Compound	Symmetry	Case	Method	Remark	Result	lab value
Mg3PdGa3Sn2	P-62m, hexagonal	-	DFT (PBEsol)	-	lattice constant a 7.197 Å; lattice parameter c 4.012 Å; volumetric mass density 5.775 g/cm³; nearest-neighbor distance averaged over all atoms 2.683 Å	-
SnSiO4	P312, trigonal	P312 atomic arrangement with 12% mixed pairs	HSE06 hybrid DFT	-	volume per atom 19.4 Å³/atom	-
LaPtGaN	P4/nmm, tetragonal	-	r2SCAN meta-GGA	-	volume per atom 17.7 Å³/atom	-
CaMn7O12	Im-3	-	PET-OMat-S (machine-learned potential)	not the ground state	volume per atom 10.5 Å³/atom	CaMn7O12 (R-3): volume 10.01 Å³/atom (293 K, diffraction)